Computed values

Q: What does r2SCAN+rVV10 give for the (100) face of In1 Li1 Mg2 Te4 (I-4, tetragonal)?
A: The surface energy is 0.70 J m⁻².

Task: estimate the r2SCAN+U result for Fe1 Li3 Ni1 O8 Sc3 (C222, orthorhombic).
Answer: atomic volume 9.9 Å^3/atom

Task: estimate the r2SCANh result for Ti15WO32 (Fmmm).
Answer: formation energy -3.26 eV/atom

Q: What does r²SCAN give for La2YPt2 (R-3)?
A: The formation energy is -1.09 eV/atom.

Experimentally, Ba2CaTeO6 (Fm-3m) has a density of 6.04 g/cm³ (perovskite-type, X-ray density).
Task: estimate the r²SCAN result for Ba2CaTeO6 (Fm-3m).
Answer: crystallographic density Dx 6.01 g/cc and cohesive energy of the solid 5.18 eV/atom

Q: What does r²SCAN give for CaLaCuGaO5 (Cm)?
A: The magnetic moment per atom is 0.00 μ_B/atom.

Q: What does r²SCAN give for K1 O2 Sc1 (R-3m, rhombohedral)?
A: The calculated lowest direct bandgap is 4.66 eV.

Experimentally, AlN (phase not stated) has a band gap of 6.2 eV (298 K, second group's measurement, ±0.1 eV, optical absorption).
Q: What does HSE06 give for AlN (P4/nmm)?
A: The calculated Eg is 4.49 eV.

Task: estimate the r²SCAN result for C4 Ru1 Sc3 (Immm, orthorhombic).
Answer: K0 193 GPa

Task: estimate the r²SCAN result for Na2ReO4 (Fd-3m).
Answer: magnetic moment per atom 0.14 μ_B/atom

Task: estimate the a hybrid's calculation of manganese's light (HSE06 ΔSCF on r2SCAN+U's structure, scaled to measurement) result for Cl2 F4 Sr3 (I4/mmm, tetragonal).
Answer: Mn²⁺ emission energy 2.48 eV

As measured, LiF (Fm-3m) has a volume of 8.17 Å³/atom (diffraction).
Task: estimate the r²SCAN result for zinc blende LiF (F-43m, cubic).
Answer: atomic volume 9.9 Å^3/atom